Calculated properties

SG4 run on B2 CoGa [Pm-3m], at 9 GPa (remark: without LO-TO splitting) finished: highest Γ-point phonon frequency = 269 cm⁻¹
GFN1-xTB (tight binding) run on CGe2Si5 [P3m1], +2.25% shear strain between [11-20] and [1-100] finished: lowest zone-center optical phonon frequency (negative if imaginary) = 56.83 cm⁻¹
HSE06 run on monoclinic Cu₂Al₂S₃Te [#5], +2.25% biaxial (100) strain at constant perpendicular cell length finished: calculated E_g^dir = 2.314 eV
r2SCAN run on RuSi2 [I4/mcm], on the lattice of CoSi2 finished: lowest zone-center optical phonon frequency (negative if imaginary) = -118.9 cm⁻¹
PBEsol run on tetragonal Pt-Zn compound Pt₃Zn [#139] (remark: without LO-TO splitting) finished: highest Γ-point phonon frequency = 193 cm⁻¹
mBEEF run on tetragonal BiNbO₄ (bismuth niobium oxide) [#88] finished: hole effective mass (harmonic mean over directions) = 1.270 m0
vdW-DF2 run on trigonal Li₃LuAs₂ (lithium lutetium arsenide) [#164] finished: electron effective mass = 0.37 m0
rVV10 run on tetragonal C₂HgN₂ [#122], under an applied pressure of 1 GPa finished: volume per atom = 19.0 Å3/atom [expt.: C2HgN2 (I-42d) at ambient pressure: volume 20.90 Å³/atom (diffraction)]
r2SCAN run on La2PtNiB2N2 [P-4m2] finished: mean density of states in a window of roughly ±0.2 eV centred on E_F = 0.366 states/eV per atom
PET-OMAD-S (machine-learned potential) run on AlB3P3As [Pm] finished: shear modulus (VRH average) = 82.98 GPa, aggregate Young's modulus Y (VRH) = 203.8 GPa, ν (Hill average) = 0.228, empirically estimated Vickers hardness = 12.53 GPa, longitudinal acoustic velocity (polycrystalline average) = 8.392 km/s, shear sound speed (polycrystalline) = 4.981 km/s
r2SCAN run on α-SnS [Pnma] finished: longest S bond length in the first coordination shell = 2.642 Å
HSE06 run on rhombohedral Mg-Sc-Cu compound Mg₂Sc₂Cu₃ [#166] finished: calculated VBM–CBM gap = 0.00 eV